Simulation summary

Compound & Symmetry & Case & Theory & Remark & ε(0) & observed \\
\hline
chalcopyrite AgGaS2 & I-42d & -3% biaxial strain in the (001) plane & DFT-r2SCAN & - & 9 & unstrained AgGaS2 (I-42d): static permittivity 8.41 (average over crystal directions) \\
In2TiF6 & C2/m & - & DFT-PBEsol & - & 28 & - \\
Ba4SbICl4 & Cm & +1.5% [010] uniaxial strain & DFT-PBEsol & - & 10 & - \\
BaSrBi2S5 & Cm & +3.6% shear deformation between [100] and [010] & DFT-r2SCAN & - & 53 & - \\
BeZnS2 & Pmn21 & - & SG4 & - & 8 & - \\
La2O2S & Pnnm & - & DFT-r2SCAN & - & 33 & - \\
K2NaTlI4 & P2/m & - & DFT-PBEsol & - & 8 & - \\
Bi3SbO2S4 & Cm & - & DFT-PBEsol & - & 64 & - \\
Sc2C3N6 & C2/m & - & DFT-PBEsol & - & 15 & - \\
CdMg3STe3 & R3m & - & DFT-PBEsol & - & 9 & - \\
NaAg3ZrSe4 & P-43m & +2% biaxial strain in the (111) plane, other dimensions held & DFT-PBEsol & - & 8 & - \\
2H delafossite AgAlO2 & - & biaxial ε_∥ = -0.75%, (11-20) plane & DFT-PBEsol & - & 11 & - \\
In2AlGaP3As & Cm & biaxial ε_∥ = +1%, (010) plane & DFT-r2SCAN & doubtful & 12 & - \\
GaAl3BP5 & R3m & +2% biaxial (0001) strain at constant perpendicular cell length & DFT-PBEsol & doubtful & 12 & - \\
MgBe2ZnSeS3 & Cm & - & r²SCAN+D3(BJ)-ATM & - & 8 & - \\
HfO2 & Pca21 & +1.2% shear strain between [100] and [010] & DFT-r2SCAN & - & 22 & HfO2 (orthorhombic ferroelectric, Pca21): static permittivity 30 (approximate value, polycrystalline film) \\
HfTiSn2C4 & P3m1 & biaxial ε_∥ = -2%, (11-20) plane & DFT-PBEsol & doubtful & 19 & - \\
In2S2Te & Cc & - & DFT-PBEsol & doubtful & 14 & - \\
LaTeO3F & P-1 & - & DFT-PBEsol & - & 9 & - \\
CdZn5S4Se2 & P3m1 & +2.25% shear deformation between [0001] and [11-20] & DFT-r2SCAN & - & 9 & - \\
CdTiTeO6 & P312 & - & DFT-PBEsol & - & 18 & - \\
NaRhSe2 & R-3m & in the NaRhS2 lattice & DFT-r2SCAN & doubtful & 13 & - \\
K2Li2ThS4 & C2/m & - & DFT-PBEsol & - & 11 & - \\
Sr2Ca2Cd2As2SbP & Cm & - & DFT-PBEsol & doubtful & 19 & - \\